c-Hf₃N₄ | PBEsol, at 300 K with vibrations, on the crystal relaxed again in that | volume: 10.6 Å³ per atom [expt.: volume 10.75 Å³/atom (diffraction)]
spinel ZnCr₂S₄ | revPBE | highest phonon at Γ with LO-TO splitting: 363 cm⁻¹
MgTa₂O₆ (space group P4₂/mnm) | r2SCAN0 | formation energy: -3.18 eV per atom
bismuthinite (Bi₂S₃) (space group Pnma) | r2SCAN+D4 (remark: the highest polar mode's) | TO phonon at Γ: 306 cm⁻¹
Y₃Sc₂Al₃O₁₂ garnet, at the r²SCAN equilibrium geometry | G0W0 from r2SCAN, plus r2SCAN's shift by spin-orbit coupling | calculated least direct gap: 7.04 eV [expt.: band gap 6.0 eV (garnet, 298 K)]
fluorapatite (Ca₅(PO₄)₃F) | optB88-vdW | calculated least direct gap: 5.74 eV
Ca₁₂Al₁₄O₃₃ (space group I-4), at the r²SCAN equilibrium geometry | an optimally tuned hybrid | calculated band gap: 4.42 eV [expt.: Ca12Al14O33 (C12A7, I-43d): band gap 7.0 eV]
defect stannite HgIn₂Te₄ | HSE06, corrected for spin-orbit coupling | calculated band gap: 0.91 eV [expt.: band gap 0.9 eV (defect stannite, single crystal, 300 K, direct, E perpendicular to c, electroreflectance)]
ZrGeO₄ (space group I4₁/a) | vdW-DF3-opt2 | isotropic shear modulus: 91.5 GPa | isotropic Young's modulus: 241 GPa | isotropic Poisson's ratio: 0.315 | elastic constant C11: 397 GPa | elastic constant C12: 170 GPa | elastic constant C13: 132 GPa
orthorhombic CrAs | r2SCAN+D4 | elastic constant C33: 154 GPa | elastic constant C44: 105 GPa | elastic constant C66: 56.9 GPa
zinc-blende AlSb | r2SCANh | static dielectric constant: 11.0 [expt.: static permittivity 12.04]
TaCl4 (space group C2/m) | optB86b-vdW | volume: 24.4 Å³ per atom [expt.: volume 24.57 Å³/atom (diffraction)]
β-FeSi₂ | r2SCANh | formation energy: -0.15 eV per atom [expt.: formation enthalpy -18.6 kcal/mol (298 K)]
TbMnO₃ (space group Pnma) | PBE0 | lattice constant a: 5.883 Å | lattice constant b: 7.331 Å | lattice constant c: 5.282 Å [expt.: a = 5.856, b = 7.401, c = 5.302 Å (diffraction, on the paper's own axes)]
Mg7Si4O14(OH)2 (space group C2) | r2SCAN0 | bulk modulus: 154 GPa [expt.: Mg1.75SiH0.5O4 (alloy, hydrous wadsleyite, Imma): bulk modulus 153 GPa (single crystal, 298 K, K0' fixed at 4, X-ray diffraction)]
EuIn2As2 (space group P63/mmc) | revPBE+D3 | spin moment of Eu: 6.79 μB